DFT results

With PBEsol, we obtain for NaLiLu2O4 (space group I-4m2) (remark: without LO-TO splitting) a highest Γ-point phonon frequency of 468 cm-1.
With RPBE, we obtain for orthorhombic PbSi3C4 (space group Pmm2, orthorhombic) a CBM effective mass of 0.31 m_e.
With PBE, we obtain for hexagonal NiPd (space group P-6m2, hexagonal) (NM calculation) an a of 2.694 Å, a unit cell dimension c of 4.243 Å, a density ρ of 10.29 g/cm3 and an average nearest-neighbor distance of 2.630 Å.
With PBE, we obtain for trigonal Cu6TeSe5 (space group P3m1, trigonal) an a of 4.041 Å, a unit cell dimension c of 17.91 Å, a density ρ of 5.925 g/cm3, an average nearest-neighbor distance of 2.421 Å, a min. Cu–1NN distance of 2.377 Å and a d_max from Cu to its first coordination shell of 2.539 Å.
Calculations on orthorhombic NbTaHfN3 (space group Imm2, orthorhombic) ([001] axis strained uniaxially by +3.6%) with PBE yield a volume of 11 Å³ per atom.
Calculations on cubic Zr (space group Fm-3m, cubic) with PBE yield a volume of 23 Å³ per atom. When Zr (Im-3m) is measured, the volume is 23.72 Å³/atom (diffraction).
With optB88-vdW, we obtain for cubic AlZnC (space group F-43m, cubic) a N(EF) of 0.551 states/eV per atom and a Fermi velocity averaged over the Fermi surface of 6.962 10⁵ m/s.
With GFN1-xTB (tight binding), we obtain for rhombohedral ordered Ge0.125Si0.875 (space group R3m, rhombohedral) (under biaxial strain of +2% in the (0001) plane) a CBM effective mass of 0.35 m_e.
With HSE06, we obtain for trigonal ordered Sn0.2Si0.8C (space group P3m1, trigonal) ([1-100] axis strained uniaxially by -3%) a computed energy gap of 1.1 eV.
Calculations on AlB2-type YB2 (space group P6/mmm) (+2% biaxial strain in the (0001) plane, other dimensions held) with PBE yield a lowest zone-centre optic mode frequency (negative when imaginary) of 334.2 cm-1.
With revPBE, we obtain for tetragonal AlMn3 (space group I4/mmm, tetragonal) (same cell size and shape as Mn3Ga) a magnetic moment per atom of 0.4 Bohr magnetons per atom.
Calculations on cubic SnZnAgMg (space group F-43m, cubic) with PBEsol yield a volume of 19 Å³ per atom.
Calculations on monoclinic ordered In0.25Ga0.25Al0.5P (space group Pm, monoclinic) with LDA yield a min. Ga–1NN distance of 2.359 Å and a d_max from Ga to its first coordination shell of 2.378 Å.
With LDA, we obtain for orthorhombic VBiTe4 (space group Pmn21, orthorhombic) (same cell size and shape as BiTaTe4) a magnetic moment per atom of 0.2 Bohr magnetons per atom.
With PBE, we obtain for rhombohedral SnCdO3 (space group R32, rhombohedral) ([1-100] axis strained uniaxially by +2.25%) (remark: doubtful) a directional harmonic mean hole mass ⟨1/mh*⟩⁻¹ of 1.719 m_e.
Calculations on trigonal ordered MoSe0.5Te1.5 (space group P3m1, trigonal) (at a pressure of 1 GPa) with rev-vdW-DF2 yield an a of 3.460 Å, a unit cell dimension c of 13.59 Å, a density ρ of 7.705 g/cm3, an average nearest-neighbor distance of 2.666 Å, a min. Te–1NN distance of 2.715 Å and a d_max from Te to its first coordination shell of 2.726 Å.
Calculations on rhombohedral Nb5C2N3 (space group R-3m, rhombohedral) with PBEsol yield a volume of 11 Å³ per atom.
Calculations on orthorhombic FeS2 ((001) plane strained biaxially by +2%, remaining dimensions unchanged) with LDA yield an energy difference ΔE with respect to the unstrained lattice of 13.29 meV/atom and a mean biaxial stress (tension positive) of 8.136 GPa.
Calculations on hexagonal Hg3PAs (space group P-6m2, hexagonal) with PBEsol yield a density ρ of 9.186 g/cm3, an average nearest-neighbor distance of 2.596 Å, an a of 4.281 Å, a unit cell dimension c of 8.059 Å and an average distance from the Hg site to its first coordination shell of 2.733 Å.
With PBE+D3(BJ), we obtain for orthorhombic Al3B3N4P2 (space group Amm2, orthorhombic) an a of 6.284 Å, a unit-cell parameter b of 3.057 Å, a unit cell dimension c of 16.19 Å, a density ρ of 2.470 g/cm3 and an average nearest-neighbor distance of 1.620 Å.
Calculations on rhombohedral ordered Mg0.5Zn0.5O (space group R-3m, rhombohedral) ([0001] axis strained uniaxially by -1.5%) with r2SCAN yield a volume of 9 Å³ per atom.
With r2SCAN, we obtain for hexagonal Ti6BSi2 (space group P-62m, hexagonal) (under biaxial strain of +0.8% in the (0001) plane) a DOS near EF (about ±0.2 eV) of 0.564 states/eV per atom, an energy difference ΔE with respect to the unstrained lattice of 1.788 meV/atom and a mean biaxial stress (tension positive) of 2.466 GPa.
Calculations on tetragonal Al3As2Sb (space group I-4m2, tetragonal) with r2SCAN yield a computed minimum direct band gap of 1.623 eV.
Calculations on hexagonal BN (space group P-6m2, hexagonal) (under biaxial strain of +1.5% in the (0001) plane) with GLLB-SC (remark: doubtful) yield a directional harmonic mean hole mass ⟨1/mh*⟩⁻¹ of 1.713 m_e.